Computed values

PBEsol+DMFT run on WC-type MoP finished: calculated energy gap = 0.0 eV [experiment: band gap 0 eV (a metal, no gap)]
TM run on Ta₂WO₆ in P4₂/mnm finished: electronic density of states near the Fermi level (within about 0.4 eV) = 0.316 states/eV per atom
OFR2 run on Pb₄Sn₂S₃Se₃ in P1, In_Sn (next to 2 S and 4 Se), 1 out of 4 (remark: doubtful: it includes the strain energy of another functional's geometry) finished: ΔE_sub = 0.1 eV
HSE06 run on Zr₂TiIr₂In₃ in Amm2 (remark: doubtful: it includes the strain energy of another functional's geometry) finished: enthalpy of formation = -0.7 eV atom⁻¹